Calculated properties

* Al3AsP2 in P3m1, (0001) plane strained biaxially by -0.8%: DFT-PBEsol lowest Γ-point phonon frequency excluding acoustic modes (imaginary reported as negative) 73.41 cm-1, relative permittivity εr (electronic contribution, averaged over directions) 8.679
* BiK3 in Fm-3m, at a pressure of 2 GPa: DFT-PBEsol cell parameter a 8.189 Å, mass per unit volume 3.947 g cm⁻³, average nearest-neighbor distance 3.546 Å, ⟨d⟩ from the K site to its 8 NNs 3.546 Å [observed: BiK3 (P63/mmc) at ambient pressure: density = 2.98 g/cm³]
* IrCoNi2Si4 in Pm: DFT-PBEsol mass per unit volume 8.071 g cm⁻³, average nearest-neighbor distance 2.292 Å, cell parameter a 5.247 Å, lattice parameter b 3.244 Å, unit-cell parameter c 5.813 Å, β (conventional cell) 90.20 degrees
* CdSc in Pm-3m, in the unit cell of ScPt: SevenNet-l3i5 (machine-learned potential) bulk modulus 171 GPa
* CrFeP in Pnma: DFT-PBE cell parameter a 5.809 Å, lattice parameter b 3.556 Å, unit-cell parameter c 6.565 Å [observed: a = 5.833, b = 3.569, c = 6.658 Å (diffraction, on the paper's own axes)]
* CNTiW in R3m: PET-OMat-S (machine-learned potential) bulk modulus 292 GPa
* Fe2ReSi2Y in Cmmm, in the unit cell of YReRu2Si2: optB88-vdW theoretical energy band gap 0.00 eV
* AsKO3 in Fd-3m, at a pressure of 16 GPa: DFT-PBE cell parameter a 9.736 Å, mass per unit volume 4.664 g cm⁻³, average nearest-neighbor distance 1.973 Å, shortest As nearest-neighbour distance 1.853 Å, maximum distance from As to its first-shell neighbors 1.853 Å, volumetric strain -9.931 %
* GaHf2LiO6 in Pmm2: PW91 mean atomic volume 13.9 Å^3/atom
* CoHfNiSi2 in I-4m2: DFT-PBE net magnetic moment μ 0.17 μB/atom
* AuScZn in P63/mmc: PET-MAD-S 1.6 (machine-learned potential) G_Hill 36.36 GPa, Young's modulus E in the Hill approximation 97.44 GPa, ν_VRH 0.340, longitudinal sound velocity vl (polycrystalline) 3.963 km s⁻¹, transverse wave speed cT in a polycrystalline solid 1.951 km s⁻¹, θD from elastic constants 249.7 K
* CaO6SrZr2 in I-42m, uniaxial [001] strain of +2%: rigid-ion Morse (force field) mean atomic volume 13.9 Å^3/atom
* Si8Ti3W4Zr in Pm, uniaxial [100] strain of -1.5%: DFT-PBE density of states N(E) averaged over approximately EF ± 0.4 eV 0.599 states/eV per atom, highest spin magnetic moment among all atomic sites 0.000 μB, E(ε) − E(0) 1.719 meV per atom, uniaxial stress σ (positive in tension) -2.686 GPa
* Sb2Se2Te in R3m, +1.5% biaxial strain in the (0001) plane: GW (G0W0@PBE) (remark: doubtful: the step to a band edge, which was taken from another method's bands, may not hold here) theoretical energy band gap 0.18 eV
* AuF4Mn in I4/mcm: PBE+U cell parameter a 5.365 Å, unit-cell parameter c 11.19 Å
* InSb3Te6 in Cm: PBE+D3(BJ) density of states N(E) averaged over approximately EF ± 0.2 eV 0.100 states/eV per atom
* D023 Al3Hf: optB88-vdW formation enthalpy -0.44 eV per atom [observed: formation enthalpy = -148 kJ/mol (give or take 0.021, at 300 K, by direct drop calorimetry)]
* Ag2AuSn in Fm-3m: DFT (LDA) (remark: doubtful: it includes the strain energy of another functional's geometry) formation enthalpy 0.07 eV per atom
* AgTaW3 in Cm, uniaxial [001] strain of -1%: DFT (r2SCAN) maximum distance from Ag to its first-shell neighbors 3.235 Å, average transverse strain 0.281 %
* Ge2NiPd in P21/m, (001) plane strained biaxially by +1%: DFT-PBE density of states N(E) averaged over approximately EF ± 0.2 eV 0.359 states/eV per atom, E(ε) − E(0) 1.438 meV per atom, average of the two in-plane principal stresses (tension taken as positive) 1.587 GPa
* Ga3N7Sc4 in Cm: DFT-PBEsol theoretical energy band gap 1.11 eV
* S2SnZn in R-3m, in the unit cell of ZnGeS2: DFT-PBEsol (remark: doubtful) density of states N(E) averaged over approximately EF ± 0.2 eV 0.141 states/eV per atom
* ordered GaSe0.625S0.375 in Cm, (100) biaxial strain, ε∥ = -3.6%, ε⊥ = 0: PBE+D3(BJ) theoretical minimum direct band gap 1.406 eV
* eta-AuSn4 in Ccce, -0.75% biaxial strain in the (010) plane: DFT-PBEsol theoretical energy band gap 0.00 eV